Calculated properties

According to MS0, Al3 In3 N7 Sc1 [Cm] has a calculated band gap of 1.5 eV.
At the HSE03 level, the Al6 Rh1 Zn2 (10-10) surface [P-62m] (12.3 Å thick film) shows a calculated band gap of 0.0 eV.
At the HSE06+D3(BJ) level, a sheet of Sb2Te5 [C2/m] (1 layer) shows a calculated band gap of 1.3 eV.
At the MS0 level, Ge2 Sn2 Sr1 [P-3m1] shows a calculated band gap of 0.0 eV.
At the HSE06 level, K4LiAg3Ti2S8 [P1] shows a calculated band gap of 1.1 eV.
According to HSE06, the (100) surface of In3SnBi [C2/m] (11.4 Å film) has a calculated band gap of 0.0 eV.
At the HSE06+D3 level, a sheet of Na2HfI6 [R-3] (3 layers) shows a calculated band gap of 3.3 eV.
At the r2SCAN level, Al2 Ba1 Zn1 [R-3m] shows a calculated band gap of 0.0 eV.
According to LDA, Ag2 Ge1 S3 [Cmc2₁] has a calculated band gap of 0.3 eV. Measurements on it find a band gap of 2.04 eV (powder, UV-vis diffuse reflectance).
At the HSE06 level, the Ca2 In1 Pd4 Sn1 (10-10) surface [P-3m1] (11.8 Å thick film) shows a calculated band gap of 0.0 eV.
At the HSEsol level, the Ag1 Pd8 Zn2 (0 1 0) surface [Immm] (10.3 Å thick film) shows a calculated band gap of 0.0 eV.
At the OFR2 level, La1 S4 Tl5 [C2/m] shows a calculated band gap of 0.9 eV.
At the HSE06 level, the (110) surface of LiAlSe2 [I-42d] (10.3 Å film) shows a calculated band gap of 3.6 eV. When bulk LiAlSe2 (Pna21) is measured, the band gap is 3.6 eV (powder, optical band gap).
At the HSE06 level, Ni1 Rh1 Ta1 Zn1 [I-4m2] shows a calculated band gap of 0.0 eV.
At the LDA level, the (100) surface of ScGaAl [Pnma] (9.9 Å film) shows a calculated band gap of 0.0 eV.
At the vdW-DF-cx level, a (10-10) surface slab of Al6 La2 Pd1 (roughly 10 angstroms thick, using the ordered phase's crystallographic axes) shows a calculated band gap of 0.0 eV.